- GaBPAs (space group R3m), -1.2% isotropic strain within the (0001) plane: HSE06 lattice parameter a 3.567 Å, c lattice constant 18.00 Å, theoretical density 4.682 g cm⁻³, average nearest-neighbour interatomic distance 2.084 Å, shortest P nearest-neighbour distance 1.954 Å, maximum first-shell bond length around phosphorus 1.954 Å
- CoAg6Al (space group P4/mmm), +2.25% isotropic strain within the (001) plane: PBEsol lattice parameter a 4.074 Å, c lattice constant 7.630 Å, theoretical density 9.612 g cm⁻³, average nearest-neighbour interatomic distance 2.779 Å, shortest Al nearest-neighbour distance 2.815 Å, maximum first-shell bond length around aluminum 2.881 Å
- Ba2SrFeO6 (space group I4/m): PBEsol lattice parameter a 5.901 Å, c lattice constant 8.395 Å, theoretical density 5.841 g cm⁻³, average nearest-neighbour interatomic distance 2.087 Å
- CdGa4As4Se (space group R3m): HSE06 lattice parameter a 4.049 Å, c lattice constant 50.48 Å, theoretical density 5.350 g cm⁻³, average nearest-neighbour interatomic distance 2.473 Å, shortest Ga nearest-neighbour distance 2.430 Å, maximum first-shell bond length around gallium 2.473 Å
- RhPdAs (space group P-62m), uniaxial strain ε = +2% along [0001]: r2SCAN lattice parameter a 6.407 Å, c lattice constant 3.797 Å, theoretical density 10.49 g cm⁻³, average nearest-neighbour interatomic distance 2.460 Å, shortest As nearest-neighbour distance 2.392 Å, maximum first-shell bond length around arsenic 2.731 Å
- W3MoGe2Si6 (space group Pm), uniaxial strain ε = +3% along [010]: r2SCAN lattice parameter a 4.546 Å, lattice parameter b 4.719 Å, c lattice constant 7.905 Å, theoretical density 9.412 g cm⁻³, average nearest-neighbour interatomic distance 2.581 Å, shortest Mo nearest-neighbour distance 2.589 Å
- C28H10F8S4 (space group P21/c): HSE06+D3 lattice parameter a 6.258 Å, lattice parameter b 5.110 Å, c lattice constant 36.94 Å, theoretical density 1.779 g cm⁻³, average nearest-neighbour interatomic distance 1.274 Å, cell angle beta (conventional cell) 98.02 degrees; vs measured: a = 6.258 Å (single crystal, 153 K, single-crystal X-ray diffraction, on the paper's own axes)
- Ga2Al2N3P (space group Cm): r2SCAN lattice parameter a 12.29 Å, lattice parameter b 3.319 Å, c lattice constant 5.736 Å, theoretical density 4.259 g cm⁻³, average nearest-neighbour interatomic distance 1.980 Å, cell angle beta (conventional cell) 117.4 degrees
- Ca4ZnO5 (space group I4), +0.5% isotropic strain within the (001) plane: HSE06 lattice parameter a 7.444 Å, c lattice constant 4.774 Å, theoretical density 3.838 g cm⁻³, average nearest-neighbour interatomic distance 2.256 Å, shortest Zn nearest-neighbour distance 2.066 Å, maximum first-shell bond length around zinc 2.270 Å
- Fe7Co5PtNi (space group P4mm), at 20 GPa: r2SCAN lattice parameter a 2.752 Å, c lattice constant 20.02 Å, theoretical density 10.29 g cm⁻³, average nearest-neighbour interatomic distance 2.398 Å, shortest Co nearest-neighbour distance 2.371 Å, maximum first-shell bond length around cobalt 2.774 Å
- Sb2Se2Te (space group R3m): HSE06+D3 lattice parameter a 4.089 Å, c lattice constant 29.55 Å, theoretical density 6.158 g cm⁻³, average nearest-neighbour interatomic distance 2.888 Å, shortest Sb nearest-neighbour distance 2.795 Å, maximum first-shell bond length around antimony 2.997 Å; vs measured: a = 4.112, c = 29.495 Å (diffraction)
- Zr6AlCrO2 (space group Amm2): r2SCAN lattice parameter a 8.830 Å, lattice parameter b 3.351 Å, c lattice constant 11.40 Å, theoretical density 6.480 g cm⁻³, average nearest-neighbour interatomic distance 2.395 Å, shortest Zr nearest-neighbour distance 2.277 Å
- ordered Al2Te1.5S1.5 (space group Cm): HSE06 lattice parameter a 12.46 Å, lattice parameter b 7.292 Å, c lattice constant 7.242 Å, theoretical density 3.473 g cm⁻³, average nearest-neighbour interatomic distance 2.379 Å, cell angle beta (conventional cell) 121.5 degrees
- C5RuSe5 (space group C2/c), pressure: 8 GPa: r2SCAN+rVV10 lattice parameter a 11.61 Å, lattice parameter b 7.037 Å, c lattice constant 10.93 Å, theoretical density 4.619 g cm⁻³, average nearest-neighbour interatomic distance 1.697 Å, shortest Se nearest-neighbour distance 1.670 Å
- MnCo2Ga3 (space group P4/mmm), pressure: 12 GPa: PBEsol lattice parameter a 2.736 Å, c lattice constant 8.979 Å, theoretical density 9.439 g cm⁻³, average nearest-neighbour interatomic distance 2.430 Å, shortest Ga nearest-neighbour distance 2.412 Å, maximum first-shell bond length around gallium 2.892 Å
- CrMn2I6 (space group C2/m): r2SCAN+rVV10 lattice parameter a 7.250 Å, lattice parameter b 4.053 Å, c lattice constant 20.54 Å, theoretical density 5.084 g cm⁻³, average nearest-neighbour interatomic distance 2.852 Å, cell angle beta (conventional cell) 91.93 degrees
- Ag2Bi2SeS5 (space group Cm), pressure: 3 GPa: r2SCAN lattice parameter a 13.05 Å, lattice parameter b 3.862 Å, c lattice constant 10.45 Å, theoretical density 6.070 g cm⁻³, average nearest-neighbour interatomic distance 2.510 Å, mean distance d_avg of the 6 nearest atoms from the Bi site 2.791 Å
- LiLa2FeO6 (space group R-3): HSE06 (remark: not the ground state) lattice parameter a 5.448 Å, c lattice constant 13.05 Å, theoretical density 6.483 g cm⁻³, average nearest-neighbour interatomic distance 1.974 Å, shortest Li nearest-neighbour distance 2.035 Å, maximum first-shell bond length around lithium 2.035 Å
- ordered ZrSe1.6Te0.4 (space group P3m1), -3% isotropic strain within the (0001) plane: r2SCAN+rVV10 lattice parameter a 3.712 Å, c lattice constant 32.13 Å, theoretical density 5.818 g cm⁻³, average nearest-neighbour interatomic distance 2.700 Å, shortest Se nearest-neighbour distance 2.651 Å, maximum first-shell bond length around selenium 2.681 Å
- Sr2RhCoSi2 (space group P-4m2), +3.6% isotropic strain within the (001) plane: r2SCAN lattice parameter a 4.128 Å, c lattice constant 8.685 Å, theoretical density 4.412 g cm⁻³, average nearest-neighbour interatomic distance 2.661 Å, shortest Sr nearest-neighbour distance 3.266 Å, maximum first-shell bond length around strontium 3.325 Å
- K2BaSnI6 (space group R3): HSE06 lattice parameter a 8.714 Å, c lattice constant 22.64 Å, theoretical density 3.665 g cm⁻³, average nearest-neighbour interatomic distance 3.291 Å, shortest I nearest-neighbour distance 3.192 Å, maximum first-shell bond length around iodine 3.639 Å
- CoRuNi2 (space group Pmm2), atomic ordering with Pmm2 symmetry: PBEsol lattice parameter a 2.541 Å, lattice parameter b 7.549 Å, c lattice constant 7.000 Å, theoretical density 10.29 g cm⁻³, average nearest-neighbour interatomic distance 2.450 Å
- MoRuCo (space group P63/mmc), uniaxial strain ε = +0.75% along [1-100]: r2SCAN lattice parameter a 4.174 Å, c lattice constant 5.221 Å, theoretical density 10.84 g cm⁻³, average nearest-neighbour interatomic distance 2.469 Å, shortest Ru nearest-neighbour distance 2.611 Å, maximum first-shell bond length around ruthenium 2.748 Å
- SnGeSSe3 (space group P3m1): HSE06+D3 lattice parameter a 3.655 Å, c lattice constant 24.92 Å, theoretical density 5.302 g cm⁻³, average nearest-neighbour interatomic distance 2.580 Å, shortest S nearest-neighbour distance 2.483 Å, maximum first-shell bond length around sulfur 2.564 Å
- MnIn12 (space group Im-3), at 1 GPa: r2SCAN lattice parameter a 8.609 Å, theoretical density 7.458 g cm⁻³, average nearest-neighbour interatomic distance 3.102 Å, shortest In nearest-neighbour distance 3.102 Å, maximum first-shell bond length around indium 3.286 Å, (V − V0)/V0 -2.194 %
- Ta5Mn4Ni (space group P4/mmm), +3% isotropic strain within the (001) plane: r2SCAN lattice parameter a 3.143 Å, c lattice constant 14.84 Å, theoretical density 13.40 g cm⁻³, average nearest-neighbour interatomic distance 2.664 Å, shortest Ta nearest-neighbour distance 2.647 Å, maximum first-shell bond length around tantalum 2.693 Å
- YLuO3 (space group R-3c): r2SCAN lattice parameter a 5.835 Å, c lattice constant 14.26 Å, theoretical density 7.388 g cm⁻³, average nearest-neighbour interatomic distance 2.167 Å
- CrB-type NbB, uniaxial strain ε = +2% along [100]: r2SCAN lattice parameter a 3.362 Å, lattice parameter b 8.711 Å, c lattice constant 3.150 Å, theoretical density 7.468 g cm⁻³, average nearest-neighbour interatomic distance 2.149 Å, shortest Nb nearest-neighbour distance 2.424 Å; vs measured: NbB (Cmcm): a = 3.296, b = 8.722, c = 3.165 Å (polycrystal, 295 K, powder X-ray diffraction, on the paper's own axes); unstrained NbB (Cmcm): density 7.5 g/cm³
- Ga2Se3S2 (space group Cm): HSE06 lattice parameter a 10.42 Å, lattice parameter b 6.307 Å, c lattice constant 7.319 Å, theoretical density 4.283 g cm⁻³, average nearest-neighbour interatomic distance 2.353 Å, cell angle beta (conventional cell) 134.8 degrees
- CsCoC4O4 (space group I-4), -0.5% biaxial strain in the (001) plane: r2SCAN lattice parameter a 8.285 Å, c lattice constant 5.342 Å, theoretical density 2.752 g cm⁻³, average nearest-neighbour interatomic distance 1.423 Å, shortest Co nearest-neighbour distance 1.739 Å, maximum first-shell bond length around cobalt 1.739 Å
- hexagonal ZrO (space group P-62m), pressure: 10 GPa: r2SCAN lattice parameter a 5.203 Å, c lattice constant 3.157 Å, theoretical density 7.216 g cm⁻³, average nearest-neighbour interatomic distance 2.160 Å, shortest Zr nearest-neighbour distance 2.125 Å, maximum first-shell bond length around zirconium 2.230 Å
- Sr3RuFe2O9 (space group P-3m1): r2SCAN lattice parameter a 5.499 Å, c lattice constant 6.750 Å, theoretical density 5.821 g cm⁻³, average nearest-neighbour interatomic distance 2.100 Å, shortest Sr nearest-neighbour distance 2.747 Å, maximum first-shell bond length around strontium 2.763 Å